Simulation summary

Calculations on In4Te2SeS [Pm] with SCAN yield a me* of 0.09 m0.
Calculations on NiMnCa2O6 [P4/mmm] with GGA-PBEsol yield a density of 4.731 g cm⁻³, a ⟨dNN⟩ of 1.984 Å, an a-axis length of 3.731 Å, a unit cell dimension c of 7.307 Å and a mean Ni-site bond distance (CN = 6) of 1.855 Å.
With GGA-PBE, we obtain for MoTiN2 [P-6m2] (-2.4% uniaxial strain along [1-100]) a V/N of 9.7 Å³/atom.
Calculations on TiSrGeO5 [P21/c] (-2.4% biaxial strain in the (001) plane) with rigid-ion Morse (force field) (remark: doubtful) yield a strain energy per atom of 10.81 meV per atom and an avg. in-plane stress (+ = tension) of -5.675 GPa.
With LDA, we obtain for SnTiCs4Cl12 [P4/mmm] (at 1 GPa) (remark: doubtful) a hole conductivity effective mass (directional harmonic mean) of 1.336 m0.
With LDA, we obtain for K2ClI [R-3m] a lowest ω_opt(Γ) (< 0 if imaginary) of 82.85 cm-1.
Calculations on ZnPdLa2 [P4/mmm] with GGA-PBE yield a V/N of 25.8 Å³/atom.
Calculations on Tl2Te5 [I4/m] with GGA-PBE yield a B0 of 12 GPa.
Calculations on ordered MoSe0.5Te1.5 [P-6m2] (P3m1 order with 15% unlike pairs) with LDA yield a V/N of 23.4 Å³/atom.
With PET-OMat-S (machine-learned potential), we obtain for lepidocrocite (HFeO2) [Cmcm] (at 10 GPa) (remark: not the ground state; doubtful: the cell's symmetry or starting geometry may have kept it from a lower structure) a V/N of 8.5 Å³/atom. In experiments on HFeO2 (Cmcm) at ambient pressure, the volume is 9.26 Å³/atom (diffraction).
With GGA-PBEsol, we obtain for ordered Sn0.75Ge0.25O2 [Cmmm] (remark: doubtful: it includes the strain energy of another functional's geometry) a configurational energy (Immm ordering taken as zero) of -4.685 meV per atom.
With rigid-ion Morse (force field), we obtain for MgZnO2 [R-3m] (+2% biaxial strain in the (0001) plane) a V/N of 9.5 Å³/atom.
With PET-OMat-S (machine-learned potential), we obtain for Al6WTa [P4/mmm] (remark: without LO-TO splitting) a highest-frequency Γ mode without LO–TO splitting of 340 cm-1.
Calculations on MgAl2S4 [Pnma] (+2.25% biaxial strain in the (010) plane, other dimensions held) with HSE06@PBE yield a theoretical energy gap of 3.95 eV. In the lab, unstrained MgAl2S4 (Pnma) shows a band gap of 4.33 eV (single crystal, 13 K, optical absorption).
Calculations on InGa3Se4 [P3m1] (-2% biaxial strain in the (0001) plane) with PBE+D3(BJ) yield a hole conductivity effective mass (directional harmonic mean) of 0.248 m0, a strain energy per atom of 6.964 meV per atom and an avg. in-plane stress (+ = tension) of -2.185 GPa.
With GGA-PBEsol, we obtain for Co2LaCeSi2 [P4mm] (-0.5% biaxial strain in the (001) plane) an a-axis length of 3.963 Å, a unit cell dimension c of 6.953 Å, a density of 6.890 g cm⁻³, a ⟨dNN⟩ of 2.518 Å, a min. Co–1NN distance of 2.290 Å and a maximum distance from Co to its first-shell neighbors of 2.316 Å.
Calculations on FeCo2Ni [C2/m] (-1.5% uniaxial strain along [010]) with GGA-PBE yield a theoretical energy gap of 0.00 eV.
With r²SCAN, we obtain for VTiSi2 [Pmm2] (-1.2% biaxial strain in the (010) plane) an a-axis length of 3.398 Å, a lattice constant b of 7.571 Å, a unit cell dimension c of 8.370 Å, a density of 4.781 g cm⁻³, a ⟨dNN⟩ of 2.530 Å and a min. V–1NN distance of 2.499 Å.
Calculations on ordered Sn0.25Si0.25Ge0.5 [Pmm2] (at 4 GPa) with PET-MAD-S 1.6 (machine-learned potential) (remark: without LO-TO splitting) yield a highest-frequency Γ mode without LO–TO splitting of 389 cm-1.
Calculations on BiCuO3 [R-3c] with GGA-PBE yield a lowest ω_opt(Γ) (< 0 if imaginary) of 54.16 cm-1.
With rVV10, we obtain for Mn2SbBr [P3m1] a theoretical energy gap of 0.00 eV.
With GGA-PBEsol, we obtain for ordered Sn1.5Ge1.5N4 [Pm] (+0.75% biaxial strain in the (001) plane) a maximum distance from Sn to its first-shell neighbors of 2.077 Å and a strain perpendicular to the (001) plane of -0.608 %.
With LDA, we obtain for ordered Si0.5Ge0.5 [P-3m1] (+4.5% biaxial strain in the (0001) plane) a lowest ω_opt(Γ) (< 0 if imaginary) of 49.89 cm-1.
Calculations on an ultrathin sheet of PtSe2 (+1% uniaxial strain in its plane, at right angles to a shortest lattice vector) with GGA-PBEsol yield an EA of 4.37 eV.